Calculated properties

BaIrNiCu (R3m, rhombohedral) was studied in HSE06 hybrid DFT, where its calculated band gap equals 0.00 eV.
Within r2SCAN+D3(BJ), Ba3SiS5 (P-43m, cubic) is found to have a calculated band gap of 3.22 eV.
V4Rh4Co (I4/mmm) was studied in HISS, where its calculated band gap equals 0.00 eV.
Within DFT (PBEsol), a BaAgSn(100) slab (P4/nmm, tetragonal) (d_slab = 7.3 Å) is found to have a calculated band gap of 0.00 eV.
Within HSE06 hybrid DFT, Rh8CoNi (P2/m, monoclinic) is found to have a calculated band gap of 0.00 eV.
Y2Rh2Zn (C2/c) was studied in DFT (PBEsol), where its calculated band gap equals 0.00 eV.
Within HSE06 hybrid DFT, Mg2MnGaN4 (Pmn21, orthorhombic) is found to have a calculated band gap of 1.64 eV.
LaRhSn3 (I4mm) was studied in HSE06 hybrid DFT, where its calculated band gap equals 0.00 eV.
a CaAuAs(11-20) slab (P63mc, hexagonal) (d_slab = 6.6 Å) was studied in DFT-LDA, where its calculated band gap equals 1.06 eV.
a EuAl2Ge2(11-20) slab (P-3m1, trigonal) (d_slab = 8.4 Å) was studied in HSE12 (remark: doubtful), where its calculated band gap equals 0.45 eV.
Within DFT-LDA, a freestanding sheet of LaFAt2 (R3m, rhombohedral) (4 monolayers) is found to have a calculated band gap of 1.98 eV.
WRuCu2Al6 (Amm2, orthorhombic) was studied in HISS+SOC, where its calculated band gap equals 0.00 eV.
Within rev-vdW-DF2, Ti2TaMo6 (C2/m, monoclinic) is found to have a calculated band gap of 0.00 eV.
a TlGeI3(010) slab (Pnma, orthorhombic) (d_slab = 6.5 Å) was studied in sX-LDA, where its calculated band gap equals 2.45 eV.
Fe2Pd8Au (C2/m, monoclinic) was studied in HSE12, where its calculated band gap equals 0.00 eV.
Within HSEsol, a BaAuSbTe3(010) slab (P21/m, monoclinic) (d_slab = 4.4 Å) is found to have a calculated band gap of 1.38 eV.
In the lab, bulk Gd2CuO4 (I4/mmm) shows a band gap of 1.41 eV (powder, diffuse reflectance). Within PBEsol+DMFT, the (100) surface of Gd2CuO4 (I4/mmm) (3.9 Å film) (remark: 4f levels left out) is found to have a calculated band gap of 0.00 eV.
Within HSE03, a CuCd2GaS4(010) slab (Cm, monoclinic) (d_slab = 9.7 Å) is found to have a calculated band gap of 1.75 eV.
MgCd3STe3 (P3m1, trigonal) was studied in r2SCAN meta-GGA, where its calculated band gap equals 1.32 eV.
Within rev-vdW-DF2, a WRh2(101) slab (I41/amd, tetragonal) (d_slab = 7.6 Å) is found to have a calculated band gap of 0.00 eV.
Within vdW-DF3-opt2, the (10-10) surface of MoPd2Au2 (P-3m1) (4.8 Å film) is found to have a calculated band gap of 0.00 eV.
The (10-10) surface of Ti3Cu4Si2 (P-62m) (10.5 Å film) was studied in HISS, where its calculated band gap equals 0.00 eV.
Within r2SCAN0, CoAsP (P21/c, monoclinic) is found to have a calculated band gap of 1.44 eV.
a MgCd2S2Te(11-20) slab (P3m1, trigonal) (d_slab = 10.6 Å) was studied in DFT (PBEsol), where its calculated band gap equals 1.34 eV.
Within r2SCAN meta-GGA, FePSe (P21/c, monoclinic) is found to have a calculated band gap of 0.29 eV.
A (10-10)-oriented film of Zr6Ga2Al (roughly 13 angstroms thick, using the ordered phase's crystallographic axes, outermost gallium atoms replaced by indium) was studied in N12, where its calculated band gap equals 0.00 eV.
Within r2SCAN+rVV10, Zr2V3IrGa2 (Imm2) is found to have a calculated band gap of 0.00 eV.
Within r2SCAN meta-GGA, Ba2Bi2NiTe2O12 (R-3, rhombohedral) is found to have a calculated band gap of 2.35 eV.
In experiments on bulk PdPb2 (C16, I4/mcm), the band gap is 0 eV (a metal, no gap). Within rev-vdW-DF2, a PdPb2(100) slab (I4/mcm, tetragonal) (d_slab = 6.9 Å) is found to have a calculated band gap of 0.00 eV.
Within HSE06 hybrid DFT, an Y4PdAg2Ga(10-10) slab (R-3m, rhombohedral) (d_slab = 4.3 Å) is found to have a calculated band gap of 0.00 eV.
a BaCaZn(010) slab (C2/m, monoclinic) (d_slab = 6.7 Å) was studied in HSE06 hybrid DFT, where its calculated band gap equals 0.00 eV.
Within r2SCAN meta-GGA, a (110)-oriented film of MnRhTe (roughly 11 angstroms thick, using the ordered phase's crystallographic axes, outermost manganese atoms replaced by iron) is found to have a calculated band gap of 0.00 eV.